DFT results

Calculations on a neutral H interstitial in GeSiO4 (space group Pc) (24-atom cell) with PBEsol (remark: doubtful) yield a largest local spin magnetic moment μ_spin of 0.109 Bohr magnetons.
Calculations on lacunar spinel GaMo₄Se₈ with PBEsol yield a largest local spin magnetic moment μ_spin of 0.138 Bohr magnetons.
Calculations on TiGeSi₂C₂Sn₂ (space group P3m1) with HSE06 yield a largest local spin magnetic moment μ_spin of 1.366 Bohr magnetons.
Calculations on Br substituting for O (site 3 of 5) in Zn2VAsO7 (space group Cm) (1 in 21) with PBEsol (remark: doubtful) yield a largest local spin magnetic moment μ_spin of 0.892 Bohr magnetons.
With PBEsol, we obtain for the Ir-Co-Ni compound IrCo₂Ni (space group P3m1) a largest local spin magnetic moment μ_spin of 1.739 Bohr magnetons.
Calculations on Sn-site Al in ordered Sn₀.₂₅Si₀.₇₅C (space group P4̄3m) (1 in 8) with revPBE+D3(BJ) yield a largest local spin magnetic moment μ_spin of 0.034 Bohr magnetons.
Calculations on the (110) surface of VNbO4 (space group I41md) (9.4 Å film) with HSE06 yield a largest local spin magnetic moment μ_spin of 1.494 Bohr magnetons.
Calculations on the (001) facet of EuTe (europium monotelluride) (space group Fm3̄m) (9.6 Å film) with LDA yield a largest local spin magnetic moment μ_spin of 6.811 Bohr magnetons.
Calculations on barium iron nickel oxide (Ba₄FeNiO₈) (space group Pc) with HSE03 yield a largest local spin magnetic moment μ_spin of 2.943 Bohr magnetons.
Calculations on Ge-site Al in GeSi₂N₄ (space group Cc) (1 in 4) with PBEsol yield a largest local spin magnetic moment μ_spin of 0.042 Bohr magnetons.
Calculations on MnAs₂O₆ (space group P3̄1m) with PBE yield a largest local spin magnetic moment μ_spin of 4.852 Bohr magnetons.
With PBEsol, we obtain for CeGa2Al2 (space group I4/mmm) a largest local spin magnetic moment μ_spin of 0.588 Bohr magnetons. Experimentally, it has an ordered moment of 1.2 μB (for Ce).
Calculations on a neutral As-site vacancy in ordered BeSi₀.₅Ge₀.₅As₂ (space group I4̄) (32-atom cell) with r2SCAN yield a largest local spin magnetic moment μ_spin of 0.154 Bohr magnetons.
Calculations on chromium vanadium oxide (CrVO₃) (space group R3c) with r²SCAN+rVV10 (remark: not the ground state) yield a largest local spin magnetic moment μ_spin of 2.958 Bohr magnetons.
Calculations on brucite-type H₂FeO₂ with vdW-DF yield a largest local spin magnetic moment μ_spin of 3.659 Bohr magnetons. As measured, it has an ordered moment of 3.5 μB (for Fe, 10 K, neutron powder diffraction).
With LDA, we obtain for TiBrCl (100) (space group P4/nmm) (11.0 Å film) a largest local spin magnetic moment μ_spin of 1.438 Bohr magnetons.
Calculations on wolframite-type nickel tungsten oxide (001) (7.4 Å film) with PBEsol yield a largest local spin magnetic moment μ_spin of 1.538 Bohr magnetons.
With HSE06, we obtain for ordered TiCl₁.₅Br₁.₅ (space group R3) a largest local spin magnetic moment μ_spin of 0.823 Bohr magnetons.
With r2SCAN, we obtain for Bi-site Pb (site 2 of 2) in a sheet of InBi₂SbS₂Te₄ (1 in 4) a largest local spin magnetic moment μ_spin of 0.075 Bohr magnetons.
With PBEsol, we obtain for S substituting for F (1-fold site) in TlAlF4 (space group I4/mcm) (1 in 16) a largest local spin magnetic moment μ_spin of 0.317 Bohr magnetons.
Calculations on Sn-site Sb in PbSnF₄ (lead tin tetrafluoride) (space group C222₁) (1 in 4) with r2SCAN yield a largest local spin magnetic moment μ_spin of 0.261 Bohr magnetons.
With PBE, we obtain for molybdenum cobalt silicide (MoCoSi) (space group F4̄3m) a largest local spin magnetic moment μ_spin of 0.179 Bohr magnetons.
With PBEsol, we obtain for the (100) surface of MgFeF4 (space group Cmmm) (10.0 Å film) a largest local spin magnetic moment μ_spin of 3.718 Bohr magnetons.
Calculations on NdOI (space group P4/nmm) with r²SCAN+D3(BJ) yield a largest local spin magnetic moment μ_spin of 2.674 Bohr magnetons.